{"compound": "SrNbO₃", "space_group": "R-3c, No. 167", "method": "DFT (r2SCAN)", "V/N [Å³ per atom]": 13, "experimental value": "SrNbO3 (Pnma): volume = 13.07 Å³/atom (diffraction)"}
{"compound": "IrBi2", "space_group": "C2/m", "method": "DFT (r2SCAN)", "density of states N(E) averaged over approximately EF ± 0.2 eV [states/eV per atom]": 0.442, "Hill-averaged shear modulus GH [GPa]": 14.68, "Hill-averaged Young's modulus [GPa]": 39.08, "Voigt-Reuss-Hill Poisson ratio ν_VRH": 0.331, "vL (polycrystal) [km/s]": 2.142, "transverse wave speed cT in a polycrystalline solid [km/s]": 1.076}
{"compound": "delafossite ScCuO₂", "space_group": "R-3m, No. 166", "method": "DD-PBE0", "calculated widest band gap in the vicinity of the Fermi level [eV]": 3.743, "calculated E_LUMO − E_HOMO [eV]": 3.743, "experimental value": "optical gap = 3.88 eV (3-layer polytype, powder, UV-vis absorption spectra)"}
{"compound": "CrCo₅", "space_group": "Cm, No. 8", "method": "optB88-vdW", "remark": "doubtful", "net magnetization [Bohr magnetons per atom]": 0.7}
{"compound": "Li₄WO₅", "space_group": "P-1, No. 2", "system": "Co incorporated on the Li sublattice (Co_Li) (site 2 of 5), site fraction 1/16", "method": "DFT (r2SCAN)", "substitutional energy [eV]": 3.3}
{"compound": "Zr₂ZnN", "space_group": "P6₃/mmc, No. 194", "system": "neutral Zn vacancy (V_Zn), simulation box of 32 atoms", "method": "DFT-PBEsol", "density of states N(E) averaged over approximately EF ± 0.4 eV [states/eV per atom]": 0.571}
{"compound": "InGaTe₃", "space_group": "P2₁/c, No. 14", "system": "(001) slab, film 11.0 angstroms in thickness", "method": "hybrid DFT (HSE06)", "CBM depth below vacuum [eV]": 4.1}
{"compound": "Y₃InN₂", "space_group": "P6₃/mmc, No. 194", "system": "Bi incorporated on the Y sublattice (Bi_Y) (3-fold site), site fraction 1/18", "method": "DFT-PBEsol", "density of states N(E) averaged over approximately EF ± 0.4 eV [states/eV per atom]": 0.370}